First-principles data

We ran PET-MAD-S 1.6+D3(BJ) (machine-learned potential) on Ga2AlP3 (I-4m2) and found that its VRH shear modulus G is 49.30 GPa, its polycrystalline Young's modulus (Hill) is 123.1 GPa, its second-order elastic constant C11 is 157.4 GPa, its second-order elastic constant C12 is 27.71 GPa, its second-order elastic constant C13 is 59.90 GPa and its second-order elastic constant C33 is 126.3 GPa. When YScIn₂N₄ (Fmmm, #69) is calculated with vdW-DF, the mean atomic volume is 13.7 Å³ per atom. When Mo₆Ni₆C (Fd3̄m, #227) is calculated with DFT-PBE, the formation enthalpy is -0.10 eV/atom. We ran PBE+SOC on Al₄Sb₃As (Amm2, #38) (remark: doubtful: it includes the strain energy of another functional's geometry) and found that its formation enthalpy is -0.24 eV/atom. When Cr₄AlPbC₂ (P6̄m2, #187) is calculated with LAK, the density of states N(E) averaged over approximately EF ± 0.2 eV is 0.298 states/eV per atom, the spin polarisation in the vicinity of the Fermi level is -26.42 % and the largest on-site spin moment is 2.482 μ_B. When In₃Al₂As₂Sb₃ (Imm2, #44) is calculated with DFT (LDA) (remark: doubtful: the gap is so narrow that the bands may be crossed or inverted), the calculated direct band gap is 0.141 eV. When TiMoIr3Co3 (P-4m2) is calculated with revTPSS, the density of states N(E) averaged over approximately EF ± 0.2 eV is 0.594 states/eV per atom. We ran DFT-r2SCAN on Li6O2ClBr (P4/mmm) (+1% biaxial strain in the (001) plane) and found that its unit-cell parameter a is 3.941 Å, its lattice constant c is 7.755 Å, its crystallographic density Dx is 2.606 g cm⁻³, its average distance from each atom to its closest neighbor is 2.108 Å, its minimum first-shell distance around Li is 1.903 Å and its first-shell Li bond distance (max.) is 1.974 Å. When wurtzite zinc sulfide (P6₃mc, #186) is calculated with DFT-PBEsol, the mean atomic volume is 19.3 Å³ per atom. When it is measured, the volume is 19.81 Å³/atom (diffraction). We ran DFT (LDA) on AuCuSn₂ (R3̄, #148) (+2% isotropic strain within the (0001) plane) and found that its (0001) out-of-plane strain is -1.451 %. We ran HSE06@PBE on a sheet of HfSn2SSe5 (+1% uniaxial strain along a shortest lattice vector, other dimensions held) and found that its calculated energy gap is 1.07 eV. When HfTi₇N₈ (P2/m, #10) (-1.5% isotropic strain within the (100) plane) is calculated with DFT-r2SCAN, the density of states N(E) averaged over approximately EF ± 0.4 eV is 0.388 states/eV per atom, the energy relative to the unstrained structure is 8.892 meV atom⁻¹ and the mean in-plane stress σ∥ (positive = tensile) is -9.860 GPa. We ran DFT-PBEsol on Cd3Pb3S5Se (P3m1) and found that its harmonic average of the effective mass of holes over crystal directions is 1.111 m₀. We ran DFT-PBEsol on TiTa2Nb3N6 (Cm) and found that its mean atomic volume is 10.3 Å³ per atom. We ran DFT-PBEsol on SnMoO₅ (Amm2, #38) (at 5 gigapascals) and found that its first-shell Sn bond distance (max.) is 2.137 Å and its relative volume change is -2.865 %. When Ge₂SiN₄ (P2₁/m, #11) (+2% [100] uniaxial strain, lateral dimensions fixed) is calculated with DFT-PBEsol, the calculated direct band gap is 2.561 eV. We ran Stillinger-Weber (force field) on Zn8S7Te (P3m1) (+2.4% uniaxial strain along [11-20]) and found that its mean atomic volume is 21.3 Å³ per atom. We ran MACE-MPA-0 (machine-learned potential) on Lu₄ZrO₄Se₄ (C2/m, #12) (remark: without LO-TO splitting) and found that its highest phonon wavenumber at q = 0 (without LO–TO splitting) is 592 cm⁻¹. We ran DFT-PBE on Lu₅Co₂In₄ (Pbam, #55) and found that its mean atomic volume is 22.1 Å³ per atom. We ran PET-OMat-S (machine-learned potential) on Ir₃Ni₃GeSi₂ (P6̄, #174) and found that its bulk elastic modulus is 220 GPa. We ran PBE+D3(BJ) on cinnabar-type mercury selenide (-1% isotropic strain within the (0001) plane) and found that its unit-cell parameter a is 4.241 Å, its lattice constant c is 9.868 Å, its crystallographic density Dx is 9.059 g cm⁻³, its average distance from each atom to its closest neighbor is 2.567 Å, its minimum first-shell distance around Se is 2.567 Å and its first-shell Se bond distance (max.) is 2.567 Å. Measurements on unstrained HgSe (F-43m) find a density of 8.25 g/cm³ (300 K). When W₄BSe (I4̄m2, #119) (at the lattice parameters of W₄BS) is calculated with DFT-PBE, the density of states N(E) averaged over approximately EF ± 0.2 eV is 0.775 states/eV per atom. We ran DFT-PBE on PtPdSi₂ (Pmn2₁, #31) and found that its mean atomic volume is 15.2 Å³ per atom. When PdNi2 (Immm) is calculated with MACE-MPA-0 (machine-learned potential), the VRH shear modulus G is 72.94 GPa, the polycrystalline Young's modulus (Hill) is 193.0 GPa, the νH is 0.323, the longitudinal sound velocity vl (polycrystalline) is 5.313 km s⁻¹, the transverse wave speed cT in a polycrystalline solid is 2.717 km s⁻¹ and the Debye temperature ΘD from the average sound velocity is 390.1 K. We ran PET-OMAD-S (machine-learned potential) on Pt₄SiGe₃ (Pm, #6) (+3% isotropic strain within the (100) plane) and found that its energy relative to the unstrained structure is 12.58 meV atom⁻¹ and its mean in-plane stress σ∥ (positive = tensile) is 4.192 GPa. When BaZrAl₄Ge₄ (P2/m, #10) (-0.5% isotropic strain within the (001) plane) is calculated with PET-OMAD-S (machine-learned potential), the energy relative to the unstrained structure is 0.312 meV atom⁻¹ and the mean in-plane stress σ∥ (positive = tensile) is -0.480 GPa. When HfTiW₂Mo₂ (Imm2, #44) (-2% isotropic strain within the (001) plane) is calculated with AM05, the calculated energy gap is 0.00 eV. We ran DFT-PBE on TiSnS₄ (Imma, #74) (ε_[001] = -0.5%, uniaxial) and found that its energy relative to the unstrained structure is 0.097 meV atom⁻¹ and its tension-positive uniaxial stress is -0.211 GPa. When wurtzite indium antimonide (at 0.5 gigapascals) is calculated with DFT-PBE, the unit-cell parameter a is 4.660 Å, the lattice constant c is 7.667 Å, the crystallographic density Dx is 5.449 g cm⁻³ and the average distance from each atom to its closest neighbor is 2.858 Å. As measured, InSb (P63mc) has a = 4.571, c = 7.522 Å (nanostructure, X-ray diffraction). As measured, InSb (zincblende, F-43m) at ambient pressure has a density of 5780 kg/m³ (298 K). We ran DFT-PBE on HfTiN₂O (Cm, #8) ([100], [010] shear strain component = +3.38%) (remark: doubtful: the cells may differ in a second way, such as a distortion that only some of them made, so their differences needn't come from the stated change) and found that its harmonic average of the effective mass of holes over crystal directions is 0.907 m₀. We ran DFT-PBEsol on Ta2MoHg (Fm-3m) (at 12 GPa) and found that its lowest optical phonon frequency at Γ (imaginary shown as negative) is 131.8 cm⁻¹. When Ge₃Hf₃N₈ (Cc, #9) is calculated with DFT-PBE, the harmonic average of the effective mass of holes over crystal directions is 1.693 m₀.